First-principles data

DFT (PBEsol) predicts that As2 Ga4 P1 Sb1 (P4̄2m) has a formation energy from the elements of -0.25 eV/atom.
optB88-vdW predicts that Se4 Te1 Zn5 (Imm2) has a calculated Eg (direct) of 0.703 eV.
DFT (PBE) gives tetragonal Fe₂As (+1.5% (001) biaxial strain) an average DOS within approximately ±0.2 eV of the Fermi level of 0.877 states/eV per atom, a DOS spin polarization near EF of -68.44 %, a maximum site-projected spin moment of 2.588 μ_B, an E_strained − E_unstrained of 2.471 meV per atom and an average in-plane stress (σxx + σyy)/2 (tensile > 0) of 2.424 GPa. Experimentally, unstrained Fe2As (P4/nmm) has an ordered moment of 1.28 μB (for Fe, neutron diffraction).
PET-MAD-S 1.6 (machine-learned potential) predicts that Al3 In3 P1 Sb5 (P3m1) (remark: without LO-TO splitting) has a highest optical phonon frequency at Γ of 358 cm-1.
DFT (PBE) predicts that Al8 Co1 Cu1 Rh2 (Cmmm) (-1% (100) biaxial strain) has a V/N of 16.1 A^3/atom.
DFT (PBEsol) predicts that Ag1 Li1 Pd2 (Fm3̄m) (in the Pd₂AgCu lattice) has a mean Fermi velocity ⟨vF⟩ of 3.264 10⁵ m/s.
PBE+U predicts that Mn1 O10 Sr1 V3 (P1̄) has a V/N of 13.4 A^3/atom.
DFT (PBEsol) gives Ni3AgAl4 (Cmmm) a V/N of 12.7 A^3/atom.
SevenNet-0 (machine-learned potential) gives CoRhAl2 (P4/mmm) an elastic tensor component C44 of 74.89 GPa, a polycrystalline Poisson's ratio ν (Hill average) of 0.372, a polycrystalline longitudinal elastic wave velocity vl of 6.035 km s⁻¹, a shear sound speed (polycrystalline) of 2.724 km s⁻¹ and a Debye temperature ΘD from the average sound velocity of 392.3 K.
DFT-LDA predicts that Cr1 O3 (Ama2) (+0.8% (010) biaxial strain) (remark: doubtful) has an effective mass of electrons of 6.48 m_e.
MS2 predicts that Zr2CN (R-3m) has an average DOS within approximately ±0.2 eV of the Fermi level of 0.244 states/eV per atom and a mean Fermi velocity ⟨vF⟩ of 8.415 10⁵ m/s.
DFT (PBE) gives Al1 B1 N2 (P3m1) a V/N of 8.4 A^3/atom.
DFT (PBE) gives Pb2 S3 Sn1 (P3̄m1) (at 2 GPa) a lattice parameter a of 4.162 angstrom, a lattice constant c of 10.20 angstrom, a D_calc of 6.828 g/cm3, a mean NN distance of 2.932 angstrom and an average nearest-neighbor distance at the 6-coordinate S site of 2.944 angstrom.
HSE06@PBE gives Cl3 Cs2 I3 Pb2 (Pmmm) a calculated Eg (direct) of 1.903 eV.
DFT (PBE) gives an ultrathin sheet of Bi1 In1 Se3 (uniaxial strain of +3.6% in the sheet plane, transverse to the shortest primitive vector) a calculated band gap Eg of 0.82 eV.
LAK predicts that In1 P1 has a G_Hill of 36.35 GPa, a VRH-averaged elastic modulus E of 92.51 GPa, an elastic tensor component C11 of 98.37 GPa, an elastic tensor component C12 of 52.41 GPa and an elastic tensor component C44 of 49.44 GPa. When it is measured, the shear modulus is 34 GPa, the Young's modulus is 89 GPa, the C11 is 101.1 GPa (298 K), the C12 is 56.1 GPa (298 K) and the C44 is 45.6 GPa.
HSEsol gives an ultrathin sheet of Pt1 S2 a calculated band gap Eg of 2.56 eV.
MS2 gives Al1 Sb1 a V/N of 29.4 A^3/atom. As measured, it has a volume of 28.86 Å³/atom (diffraction).
DFT (PBE) gives Hf1 N4 Ti2 V1 (P2/m) an average nearest-neighbor distance at the 6-coordinate V site of 2.167 angstrom.
DFT (PBE) gives Zr3GeO8 (Immm) a formation energy from the elements of -2.91 eV/atom.
HSE06 hybrid DFT predicts that Bi1 K1 O6 Ti2 (P4/mmm) has a calculated band gap Eg of 3.29 eV. In experiments on K0.5Bi0.5TiO3 (alloy, P4mm), the optical gap is 3.01 eV (ceramic, direct, UV-visible).
vdW-DF-cx predicts that ThGa2C (R-3m) (remark: doubtful: it includes the strain energy of another functional's geometry) has a formation energy from the elements of 0.11 eV/atom.
HSE06@PBE gives SrSnO2 (P4mm) a calculated band gap Eg of 1.33 eV.
PBEsol+D3 gives chalcopyrite LiGaTe₂ a direction-averaged hole mass mh (harmonic mean) of 0.312 m_e.